DFT results

## monoclinic O49 W18 (space group P2/m)
r2SCAN0 results
volume: 13 Å³/atom
experiment: volume 13.16 Å³/atom (diffraction)

## BN (space group F-43m)
BLYP results
volume: 6 Å³/atom
experiment: volume 5.91 Å³/atom (diffraction)

## rock-salt YbS
OFR2 results
volume: 21 Å³/atom
experiment: volume 22.87 Å³/atom (diffraction)

## monoclinic Bi2 Cl8 Hg3 S2 (space group C2/m)
RPBE results
remark: it relaxed far from the starting structure
volume: 35 Å³/atom
experiment: volume 26.40 Å³/atom (293 K, diffraction)

## spinel CoCr2O4
HSE06+D3 results
remark: D3 may have made this false
volume: 10 Å³/atom
experiment: volume 10.34 Å³/atom (diffraction)

## half-Heusler GdPdBi
B3LYP results
volume: 27 Å³/atom

## rock-salt ThN (space group Fm-3m)
r2SCAN0 results
volume: 17 Å³/atom
experiment: volume 17.01 Å³/atom (diffraction)

## tetragonal La10 O1 Se14 (space group I41/acd)
vdW-DF3-opt2 results
volume: 26 Å³/atom
experiment: volume 26.52 Å³/atom (153 K, diffraction)

## BiCuOSe (space group P4/nmm)
LAK results
volume: 18 Å³/atom

## cotunnite-type CaH2
r2SCAN+D3 results
volume: 12 Å³/atom
experiment: volume 12.25 Å³/atom (150 K, diffraction)

## cubic Pb (space group Fm-3m)
LAK results
volume: 35 Å³/atom
experiment: volume 30.33 Å³/atom (diffraction)

## As2O5 (space group P212121)
r2SCAN+D4 results
volume: 12 Å³/atom
experiment: volume 12.07 Å³/atom (diffraction)

## perovskite KZnF3
PBE0 results
volume: 14 Å³/atom
experiment: volume 13.29 Å³/atom (diffraction)

## orthorhombic Gd1 Pd1 (space group Cmcm)
DFT (LDA) results
volume: 21 Å³/atom
experiment: volume 22.41 Å³/atom (diffraction)

## monoclinic Cu1 Ga3 K2 Se6 (space group C2/c)
rev-vdW-DF2 results
volume: 26 Å³/atom
experiment: volume 26.18 Å³/atom (293 K, diffraction)

## orthorhombic Al1 Pd2 (space group Pnma)
r2SCAN+D4 results
volume: 14 Å³/atom